DFT results

formula  space group  case  method  V/N [Å3/atom]  experiment
2H-Si  -  -  DFT-r2SCAN  20.1  Si (Fd-3m): volume = 20.02 Å³/atom (298 K, diffraction)
ordered Ti0.5Hf0.5Si  Pmc21  -  PET-OMat-S (machine-learned potential)  16.1  -
AgFO4SZn  C2/c  -  DFT-HSE06  12.5  -
HSb  Aem2  -  rev-vdW-DF2  20.8  -
hafnium molybdenum nitride HfMo3N4  Pm-3m  -  PET-OMat-S (machine-learned potential)  10.5  -
scheelite LuNbO4  I41/a  -  DFT-r2SCAN  11.9  -
L12 Pd3Sn  -  (001)-plane biaxial strain: +1.2%  DFT-PBEsol  15.9  unstrained Pd3Sn (Pm-3m): volume = 15.61 Å³/atom (diffraction)
beta-HgS  F-43m  (001)-plane biaxial strain: +2%  optPBE-vdW  27.7  unstrained HgS (F-43m): volume = 25.05 Å³/atom (diffraction)
Be2SnSiP4  I-4  -  PET-OMat-S (machine-learned potential)  18.4  -
titanium oxide Ti6O  P-31m  -  SevenNet-l3i5 (machine-learned potential)  15.4  volume = 15.43 Å³/atom (diffraction)
Au2SbTe  Cm  -  DFT-PBEsol  23.2  -
IrPtCuGa  F-43m  -  optB88-vdW  14.2  -
Cu-Ag compound Cu2Ag3  C2/m  -  MACE-MPA-0 (machine-learned potential)  15.7  -
sodium cadmium iridium hydride NaCdIrH6  F-43m  -  DFT-PBEsol  9.1  -
magnesium zinc phosphide Mg2ZnP2  P3m1  -  PET-OMAD-S (machine-learned potential)  18.0  -
Pt3SSe2Te3  P3m1  -  r2SCAN+D3(BJ)  22.4  -